Computed values

AuZn2Ag intermetallic [#123] by PBEsol+D3(BJ) → computed band gap 0.00 eV
NaNCO [#160], at 12 gigapascals by GW (G₀W₀@PBE) → computed band gap 7.86 eV
silver aluminum selenide [#33] by vdW-DF-cx → computed band gap 1.32 eV [expt.: AgAlSe2 (I-42d): band gap = 2.55 eV]
Mg5NiIn intermetallic [#123], +1.5% biaxial strain in (001), no Poisson relaxation by hybrid DFT (HSE06) → computed band gap 0.00 eV
krypton [#194], at 8 gigapascals by B3PW91 → computed band gap 9.60 eV [expt.: Kr (solid, Fm-3m) at ambient pressure: band gap = 11.7 eV (20 K, optical absorption)]
silver zinc gallium selenide AgZnGaSe3 [#8], uniaxial strain ε = +1% along [010] by HSEsol → computed band gap 0.95 eV
molybdenum tin telluride MoSn3Te8 [#156] by HSE12 → computed band gap 0.00 eV
GdNbO4 [C2/c], +2% biaxial strain in the (001) plane by DFT-PBEsol → computed band gap 3.29 eV [expt.: unstrained GdNbO4 (monoclinic fergusonite, C2/c): band gap = 4.93 eV (powder, UV-vis diffuse reflectance)]
CH3SiNO [Pnma] by HSE06+D3(BJ) → computed band gap 7.13 eV
yttrium oxyfluoride [#194] by EV93 → computed band gap 4.62 eV [expt.: YOF (R-3m): band gap = 7.2 eV (powder)]
Zr6ZnBi2 intermetallic [#189] by hybrid DFT (HSE06) → computed band gap 0.00 eV
potassium beryllium fluoride KBe2F5 [#5], uniaxial strain ε = +1% along [001] by r2SCANh → computed band gap 9.10 eV